Calculated properties

With LDA, we obtain for ordered Ge0.9Si0.1 (#119) (remark: without LO-TO splitting) a maximum zone-center phonon frequency (no LO-TO splitting) of 394 1/cm.

Calculations on PtRu3Ge2Si2 (Amm2) with MACE-MPA-0 (machine-learned potential) yield a volume per atom of 14.3 Å^3/atom.

Experiment gives Al2O3 (Pna21) a volume of 9.03 Å³/atom (diffraction). Calculations on Al2O3 (Pna21) with rigid-ion Morse (force field) yield a volume per atom of 8.7 Å^3/atom.

Calculations on GeSi5 (#156) (under 2 GPa pressure) with PET-OMAD-S (machine-learned potential) yield a volume per atom of 20.0 Å^3/atom.